First-principles data

monoclinic LiMnSiO4 [#7]
functional: HSE06
largest local moment: 3.16 μB
net magnetization: 0.54 T
ferromagnetic stabilization energy relative to the lowest competing magnetic order: 2 meV per magnetic atom

orthorhombic Cs2FeVS4 [#22]
functional: HSE06
mean altermagnetic spin-splitting energy calculated with the HSE06 hybrid functional: 0.075 eV

cubic LiGa4PbAs3 [#215]
functional: HSE06 with spin-orbit coupling
HSE06+SOC band gap: 0.00 eV
signed inversion gap at the HSE06 level (positive if normal, negative if inverted): -0.61 eV

monoclinic Ba2WS5 [#14]
functional: r2SCAN+rVV10
mean atomic volume: 29.0 Å3/atom

Ba4CaScRuMoO12 [Pmmn]
functional: r2SCAN+U+rVV10
modulus of rigidity (G): 85 GPa
elastic modulus: 213 GPa

cubic MnAs [#225]
functional: r²SCAN
incompressibility: 82 GPa
measured: MnAs (P63/mmc): bulk modulus = 28.8 GPa (single crystal, Reuss value from compliances measured by Dörfler and Bärner)

triclinic SnMoN [#2]
functional: r2SCAN+rVV10
ΔHf: -0.32 eV atom⁻¹

Fe3InO6 [Cm]
functional: r2SCAN+U
largest local moment: 3.88 μB
net magnetization: 0.52 T
ferromagnetic stabilization energy relative to the lowest competing magnetic order: -134 meV per magnetic atom

WAl2As4 [P1]
functional: r2SCAN+rVV10
mean atomic volume: 20.8 Å3/atom

Heusler Fe2TiSb, (211)-oriented surface
functional: r²SCAN
surface energy per unit area: 1.60 J/m²

orthorhombic BaAu2SnS4 [#50], start: r²SCAN
functional: derived from DFT (r2SCAN)
r2SCAN mean-field band gap underlying one-shot GW: 1.91 eV

wulfenite (PbMoO4)
functional: AFQMC on cohesion (against r2SCAN)
auxiliary-field quantum Monte Carlo correction to the cohesive energy: 0.07 eV atom⁻¹